| Compound | Space group | Case | Method | Remark | V/N [Å^3/atom] | experimental value |
|---|---|---|---|---|---|---|
| In4Ga2As3Sb3 | Amm2 | at 3 GPa | PET-OMAD-S (machine-learned potential) | - | 22.6 | - |
| ZrCoN2 | R-3m | - | DFT (PBEsol) | not the ground state | 9.7 | - |
| O14P4SrV2 | P-1 | - | DFT (PBEsol) | - | 12.2 | - |
| As6Ca5Ga2 | Pbam | -2.4% biaxial strain in the (100) plane | r2SCAN meta-GGA | - | 23.1 | unstrained As6Ca5Ga2 (Pbam): volume 23.90 Å³/atom (diffraction) |
| BaHfPt2 | Amm2 | - | vdW-DF-C09 | doubtful: it relaxed to a cell whose proportions differ from the given one's by over 8% | 24.0 | - |
| HfLu | P-6m2 | - | DFT (PBE) | - | 25.1 | - |
| N4OSSi2Ti2 | Cm | -1% biaxial strain in the (001) plane | DFT (PBE) | - | 13.2 | - |
| ordered Ta0.5Nb0.5Bi | Imm2 | - | DFT (PBEsol) | - | 22.7 | - |